DFT (r2SCAN) gives K3MnCu2F9 (P4/mmm) a net magnetic moment of 0.20 μB per atom. DFT (PBEsol) gives Fe3Cu5 (P4mm, #99) a net magnetic moment of 0.95 μB per atom. DFT (PBEsol) predicts that Mn3Ni3Sn2 (Amm2, #38) (+1.2% biaxial strain in the (001) plane) has a net magnetic moment of 0.93 μB per atom. When unstrained Ni1.5Mn1.5Sn (alloy, Fm-3m) is measured, the saturation moment per atom is 1 μB (3 K, SQUID M(H) extrapolated from 7 T to zero field). DFT (r2SCAN) predicts that K2Fe3TiF12 (C2/m, #12) has a net magnetic moment of 0.22 μB per atom. DFT (PBE) predicts that Ba2MnFeO6 (P4/mmm, #123) has a net magnetic moment of 0.68 μB per atom. DFT (r2SCAN) predicts that PbVO3 (P4mm) (+1.5% biaxial strain in the (001) plane) has a net magnetic moment of 0.00 μB per atom. r2SCAN+rVV10 predicts that PbGeMo2Te6 (R3, #146) (+3% biaxial strain in the (0001) plane) has a net magnetic moment of 0.42 μB per atom. DFT (r2SCAN) gives W2CrO9 (P4/mmm) (on the lattice of W2MoO9) a net magnetic moment of 0.00 μB per atom. DFT (r2SCAN) predicts that TlBiCr2O6 (Pmm2, #25) (on the lattice of TlBiMo2O6) has a net magnetic moment of 0.41 μB per atom. vdW-DF predicts that Co (Fm-3m) has a net magnetic moment of 1.67 μB per atom. Experiment gives it a saturation moment per atom of 1.7 μB (close-packed cubic). DFT-LDA predicts that Co5Rh (Pmm2) (on the lattice of Ru5Rh) has a net magnetic moment of 1.57 μB per atom. DFT (PBE) gives Fe2RuNi (P2/m) a net magnetic moment of 1.16 μB per atom.